triclinic C<sub>11</sub>H<sub>11</sub>NO<sub>3</sub>S [P-1]; r2SCAN+rVV10; mean atomic volume 9.2 Å³/atom
triclinic C<sub>4</sub>H<sub>32</sub>N<sub>2</sub>O<sub>20</sub>P<sub>4</sub>Zn [P-1]; r2SCAN+rVV10; mean atomic volume 8.5 Å³/atom; vs observed: volume 8.72 Å³/atom (173 K, diffraction)
cubic V<sub>2</sub>WCr intermetallic [F-43m]; r2SCAN; mean atomic volume 13.4 Å³/atom
hexagonal CeHP [P6<sub>3</sub>/mmc]; r2SCAN; mean atomic volume 16.2 Å³/atom
orthorhombic thallium palladium uranium selenide (TlPdUSe<sub>3</sub>) [Cmcm]; r2SCAN+rVV10; mean atomic volume 25.1 Å³/atom
triclinic copper nickel bromide (Cu<sub>2</sub>NiBr<sub>8</sub>) [P-1]; r2SCAN+U+rVV10; mean atomic volume 26.6 Å³/atom
monoclinic barium vanadium sulfide (BaV<sub>12</sub>S<sub>16</sub>) [Cm]; r2SCAN; mean atomic volume 18.1 Å³/atom
hexagonal Y<sub>6</sub>NiIn<sub>2</sub> intermetallic [P-62m]; r2SCAN; mean atomic volume 27.8 Å³/atom
rhombohedral potassium strontium zinc fluoride (K<sub>2</sub>SrZn<sub>3</sub>F<sub>12</sub>) [R-3m]; r2SCAN; mean atomic volume 14.5 Å³/atom
monoclinic LiO<sub>5</sub>PZr [C2/c]; r2SCAN; mean atomic volume 12.6 Å³/atom
monoclinic VWMo intermetallic [C2/m]; r2SCAN; mean atomic volume 14.9 Å³/atom
UNi2P2 [I4/mmm]; r2SCAN; mean atomic volume 14.3 Å³/atom